{"compound": "Ru2GdGe2", "space_group": "I4/mmm", "system": "+1% isotropic strain within the (001) plane", "method": "LDA+SOC", "computed band-gap energy [eV]": 0.00}
{"compound": "ZnSnSeTe", "space_group": "P3m1", "method": "WC", "remark": "without LO-TO splitting", "top zone-centre optical mode [1/cm]": 195}
{"compound": "GaBiO4", "space_group": "P3121", "system": "+1.5% biaxial strain in the (0001) plane", "method": "HSE06@PBE", "computed band-gap energy [eV]": 2.40}
{"compound": "Eu2IrIn8", "space_group": "P4/mmm", "method": "PBE+U", "ΔH_f [eV/atom]": -0.34}
{"compound": "CsCl-type MnV", "experiment": "a = 2.904 Å (powder, X-ray Debye-Scherrer)", "method": "PBEsol", "a-axis lattice constant [angstrom]": 2.837, "volumetric mass density [g/cm^3]": 7.698, "average nearest-neighbor distance ⟨d_NN⟩ [angstrom]": 2.457}
{"compound": "cubic TiBaO3", "space_group": "Pm-3m", "method": "rigid-ion Morse (force field)", "total energy with respect to the P63/mmc structure [meV per atom]": -29.95}
{"compound": "Ta6O", "space_group": "C2/m", "system": "-2% isotropic strain within the (001) plane", "method": "PBEsol", "maximum first-shell bond length around tantalum [angstrom]": 2.226, "strain along the (001) plane normal [%]": 2.101}
{"compound": "K2CdZnAs2", "space_group": "P-6m2", "method": "r2SCAN", "ΔH_f [eV/atom]": -0.54}
{"compound": "CdPbH4", "space_group": "P4/mmm", "method": "LDA", "average volume per atom [A^3/atom]": 11.8}
{"compound": "SiSn", "space_group": "P-3m1", "method": "PBE", "a-axis lattice constant [angstrom]": 4.209, "cell parameter along the c axis [angstrom]": 7.187, "volumetric mass density [g/cm^3]": 4.422, "average nearest-neighbor distance ⟨d_NN⟩ [angstrom]": 2.568, "shortest Sn nearest-neighbor distance [angstrom]": 2.624}
{"compound": "ZnMgO2", "space_group": "P3m1", "system": "-1.5% isotropic strain within the (0001) plane", "method": "SevenNet-l3i5 (machine-learned potential)", "ΔE vs. the undeformed cell [meV per atom]": 3.444, "average in-plane normal stress (+ tensile, − compressive) [GPa]": -3.052}
{"compound": "MnP-type PdSi", "space_group": "Pnma", "experiment": "volume 14.65 Å³/atom (diffraction)", "method": "PBE", "average volume per atom [A^3/atom]": 15.1}
{"compound": "Ti2LuCsO6", "space_group": "P4/mmm", "method": "PBE", "computed minimum direct band gap [eV]": 1.729}
{"compound": "SiC3", "space_group": "P-4m2", "system": "+3% biaxial strain in the (001) plane", "method": "PBEsol", "remark": "without LO-TO splitting", "top zone-centre optical mode [1/cm]": 1019}
{"compound": "Ta2W2Ti", "space_group": "Cm", "system": "-1.2% uniaxial strain parallel to [001]", "method": "EAM (force field)", "average volume per atom [A^3/atom]": 16.9}
{"compound": "ZnO", "system": "+0.75% uniaxial strain parallel to [11-20]", "method": "PBE+D3", "ΔE vs. the undeformed cell [meV per atom]": 0.245, "σ (uniaxial, tension positive) [GPa]": 0.948}
{"compound": "SnPbLa2S6", "space_group": "I4/m", "method": "PBE", "average volume per atom [A^3/atom]": 26.1}
{"compound": "2H-SiC", "experiment": "SiC (3C, F-43m): Debye temperature 1200 K (300 K); SiC (phase not stated): longitudinal speed of sound 12099 m/s, or 12.099 km/s (ceramic), transverse speed of sound 7.52 km/s (ceramic, 293 K, sintered)", "method": "GFN1-xTB (tight binding)", "longitudinal acoustic velocity (polycrystalline average) [km s⁻¹]": 11.37, "transverse sound velocity v_t of the polycrystalline aggregate [km s⁻¹]": 6.721, "Debye characteristic temperature from elastic data [K]": 987.4}
{"compound": "Ag2H", "space_group": "P-3m1", "method": "PBEsol", "lowest optical phonon frequency at Γ (imaginary shown as negative) [1/cm]": 69.85}
{"compound": "TiCaB4C4", "space_group": "P4/m", "system": "biaxially strained by -3% in the (001) plane, cell otherwise fixed", "method": "PBEsol", "DOS near E_F (about ±0.2 eV) [states/eV per atom]": 0.134, "ΔE vs. the undeformed cell [meV per atom]": 45.20, "average in-plane normal stress (+ tensile, − compressive) [GPa]": -27.82}
{"compound": "rock-salt ScSb", "space_group": "Fm-3m", "system": "-2% uniaxial strain along [001]", "method": "SevenNet-0 (machine-learned potential)", "lowest optical phonon frequency at Γ (imaginary shown as negative) [1/cm]": 132.3}
{"compound": "InAlN2", "space_group": "P3m1", "system": "+2% biaxial strain in the (11-20) plane, other dimensions held", "method": "PBE", "ΔE vs. the undeformed cell [meV per atom]": 11.72, "average in-plane normal stress (+ tensile, − compressive) [GPa]": 6.718}
{"compound": "ErHfC4", "space_group": "Pmmm", "method": "PET-OMat-S (machine-learned potential)", "bulk modulus B_0 [GPa]": 166}
{"compound": "HfNbCrN3", "space_group": "P3m1", "method": "PBEsol", "computed band-gap energy [eV]": 0.00}
{"compound": "Ga3AsSb2", "space_group": "I-4m2", "system": "+2.4% uniaxial strain parallel to [001]", "method": "PBE", "lowest optical phonon frequency at Γ (imaginary shown as negative) [1/cm]": 52.04}
{"compound": "Al2BiLaO6", "space_group": "P-3m1", "method": "PBEsol", "remark": "doubtful: it includes the strain energy of another functional's geometry", "ΔH_f [eV/atom]": -2.52}
{"compound": "PbMgO2", "space_group": "P4mm", "method": "LDA", "ΔH_f [eV/atom]": -1.73}
{"compound": "Ta3Si", "space_group": "P42/n", "system": "-0.8% uniaxial strain along [001]", "method": "r2SCAN", "mean transverse normal strain [%]": 0.230}
{"compound": "V4Ni4SnSi3", "space_group": "P-43m", "system": "-1.6% uniaxial strain along [111]", "method": "MACE-MPA-0 (machine-learned potential)", "average volume per atom [A^3/atom]": 14.4}
{"compound": "CoPtFe6", "space_group": "P4/mmm", "system": "-3% isotropic strain within the (110) plane", "method": "MS2", "DOS near E_F (about ±0.2 eV) [states/eV per atom]": 0.475, "spin polarization ratio near the Fermi energy [%]": -34.16, "maximum atom-resolved spin moment [Bohr magnetons]": 2.807}
{"compound": "CuPt-ordered GaAlAs2", "space_group": "R3m", "system": "-4.5% uniaxial strain along [0001]", "method": "PBE", "average volume per atom [A^3/atom]": 23.0}
{"compound": "Mo3ReS8", "space_group": "P-6m2", "method": "GFN1-xTB (tight binding)", "remark": "doubtful: it relaxed to a cell whose proportions differ from the given one's by over 8%", "average volume per atom [A^3/atom]": 17.8}